formula, symmetry, case, expt., functional, volume [Å³/atom]
BeZn₃Se₄, P4̄m2, -, -, r2SCAN+D3(BJ), 20.9
Ba₂HfS₂Se₂, I4/mmm, under biaxial strain of -1.2% in the (001) plane, -, HSE06, 28.3
TiMo2AlC2, P63/mmc, -, -, r2SCAN, 12.1
Be₂CuGaS₄, I4̄2m, -, -, r2SCAN+D4, 16.2
InGaPSb, Pmm2, -, -, r2SCAN+D4, 26.8
La₂Ta₃NbIr₄, C222, -, -, MACE-MPA-0 (machine-learned potential), 21.6
BaLaTe2, P4/mmm, -, -, MACE-MPA-0 (machine-learned potential), 38.3
yavapaiite-type BaGeP2O8, C2/m, -, "volume = 12.95 Å³/atom (293 K, diffraction)", HSE06, 13.2
ZnSe, R3m, -, ZnSe (F-43m): volume = 22.55 Å³/atom (diffraction), AM05, 22.6
Pd, -, under biaxial strain of -0.75% in the (111) plane, unstrained Pd (Fm-3m): volume = 14.71 Å³/atom (diffraction), r2SCAN, 14.8
Na₃In₃SeS₅, P31m, at 2 GPa, -, r2SCAN, 20.9
Te₂O₂I₇Br, P1, -, -, BEEF-vdW, 44.9
Sr₂SiGeO₆, P2₁, -, -, PBEsol, 14.4
Ca₃Mg₄Ag₂La₃, Imm2, -, -, HISS, 30.2
NiPdIn₄, P4/mmm, -, -, LDA, 19.7
Pt₄SiP, R3̄m, -, -, optB88-vdW, 16.0
LaIr₂B₂N, I4/mmm, [001] axis strained uniaxially by +0.8%, -, HSE03, 12.7
Cu₃Se₂, R32, -, Cu3Se2 (P-421m): volume = 17.56 Å³/atom (diffraction), HSE06, 17.1
γ-TiAl, P4/mmm, -, -, PET-MAD-S 1.6 (machine-learned potential), 16.1
PH4Br, P4/nmm, -, -, MACE-MPA-0+D3(BJ) (machine-learned potential), 13.3
SiC2N4, Pn-3m, at 1 GPa, -, PBEsol, 21.0
Ge3Sn2C3, Fmm2, -, -, MACE-MPA-0 (machine-learned potential), 16.3
BaMg4Ge2Si, P4/mmm, -, -, r2SCAN, 23.3
Nb₂SnS₆, P3̄m1, -, -, rVV10, 21.1